First-principles data

We ran rVV10 on ordered PtSe1.5Te0.5 (space group P3m1) ([1-100] axis strained uniaxially by -1%) (remark: without LO-TO splitting) and found that its maximum zone-center phonon frequency (no LO-TO splitting) is 202 cm-1.
When TiRhCuSn (space group F-43m) is calculated with PET-OMat-S (machine-learned potential) (remark: without LO-TO splitting), the maximum zone-center phonon frequency (no LO-TO splitting) is 205 cm-1.
When ordered Sc0.5Al0.5N (space group P3m1) ([11-20] axis strained uniaxially by -1.5%) is calculated with DFT-r2SCAN (remark: without LO-TO splitting), the maximum zone-center phonon frequency (no LO-TO splitting) is 696 cm-1.
When CaPt3P (space group I4mm) is calculated with DFT-PBEsol (remark: without LO-TO splitting), the maximum zone-center phonon frequency (no LO-TO splitting) is 453 cm-1.
When CaPtN (space group P4_2/mmc) (under biaxial strain of +3% in the (110) plane) is calculated with PET-MAD-S 1.6 (machine-learned potential) (remark: without LO-TO splitting), the maximum zone-center phonon frequency (no LO-TO splitting) is 864 cm-1.
When La2O2Te (space group I4/mmm) (+0.75% uniaxial strain along [110]) is calculated with DFT-r2SCAN (remark: without LO-TO splitting), the maximum zone-center phonon frequency (no LO-TO splitting) is 418 cm-1.
When BaSrH3I (space group C2/m) is calculated with PET-OMat-S (machine-learned potential) (remark: without LO-TO splitting), the maximum zone-center phonon frequency (no LO-TO splitting) is 941 cm-1.
We ran r²SCAN+D3(BJ) on CuAlTe2 (space group Pm) (0.5 GPa) (remark: without LO-TO splitting) and found that its maximum zone-center phonon frequency (no LO-TO splitting) is 355 cm-1.
We ran DFT-r2SCAN on α-quartz GeO2 (space group P3_121) (under biaxial strain of -1.5% in the (0001) plane) (remark: without LO-TO splitting) and found that its maximum zone-center phonon frequency (no LO-TO splitting) is 941 cm-1. Measurements on unstrained GeO2 (P3121) find a highest zone-centre phonon of 960 cm⁻¹ (Raman).
We ran DFT-PBEsol on AgPdH3 (space group P6_3/mmc) (at the lattice parameters of KPdH3) (remark: without LO-TO splitting) and found that its maximum zone-center phonon frequency (no LO-TO splitting) is 1405 cm-1.
When Rb2TeO2F4 (space group I4/m) is calculated with DFT-r2SCAN (remark: without LO-TO splitting), the maximum zone-center phonon frequency (no LO-TO splitting) is 832 cm-1.
We ran MACE-MPA-0 (machine-learned potential) on Cu2CdTiS2Te2 (space group Fmm2) (2 GPa) (remark: without LO-TO splitting) and found that its maximum zone-center phonon frequency (no LO-TO splitting) is 362 cm-1.
We ran PET-OMAD-S (machine-learned potential) on RbNaPdC2 (space group P3m1) (remark: without LO-TO splitting) and found that its maximum zone-center phonon frequency (no LO-TO splitting) is 1824 cm-1.
When In2GaPSb2 (space group P3m1) is calculated with PET-OMat-S (machine-learned potential) (remark: without LO-TO splitting), the maximum zone-center phonon frequency (no LO-TO splitting) is 287 cm-1.
We ran DFT-PBEsol on Mg2ZnO3 (space group P4/nmm) (remark: without LO-TO splitting) and found that its maximum zone-center phonon frequency (no LO-TO splitting) is 633 cm-1.
When TaTe4 (space group P4/mcc) (+1.6% strain along [001], no Poisson relaxation) is calculated with DFT-r2SCAN (remark: without LO-TO splitting), the maximum zone-center phonon frequency (no LO-TO splitting) is 175 cm-1.
When ordered Li0.5K1.5S (space group P-4m2) is calculated with MACE-MPA-0 (machine-learned potential) (remark: without LO-TO splitting), the maximum zone-center phonon frequency (no LO-TO splitting) is 222 cm-1.
We ran DFT-PBEsol on ordered Cd0.5Zn0.5Se0.5Te0.5 (space group I2_12_12_1) (8 GPa) (remark: without LO-TO splitting) and found that its maximum zone-center phonon frequency (no LO-TO splitting) is 255 cm-1.
We ran DFT-r2SCAN on CaCoMnGe2 (space group I-4m2) (+1.5% biaxial strain in the (001) plane, other dimensions held) (remark: without LO-TO splitting) and found that its maximum zone-center phonon frequency (no LO-TO splitting) is 256 cm-1.
We ran PBE0 on GdAsO4 (space group I4_1/amd) (remark: without LO-TO splitting) and found that its maximum zone-center phonon frequency (no LO-TO splitting) is 895 cm-1. When GdAsO4 (I41/amd) is measured, the highest zone-centre phonon is 887 cm⁻¹ (polarised Raman).
We ran DFT-PBEsol on La3PAs2 (space group Immm) (remark: without LO-TO splitting) and found that its maximum zone-center phonon frequency (no LO-TO splitting) is 224 cm-1.
We ran PET-OMat-S (machine-learned potential) on Zr5NbAu2 (space group P-4m2) (remark: without LO-TO splitting) and found that its maximum zone-center phonon frequency (no LO-TO splitting) is 236 cm-1.
We ran DFT-r2SCAN on Ca3Ga6BiSb2 (space group C2/m) (remark: without LO-TO splitting) and found that its maximum zone-center phonon frequency (no LO-TO splitting) is 200 cm-1.
We ran EAM (force field) on B2 CoFe (under biaxial strain of -2% in the (111) plane) (remark: without LO-TO splitting) and found that its maximum zone-center phonon frequency (no LO-TO splitting) is 319 cm-1.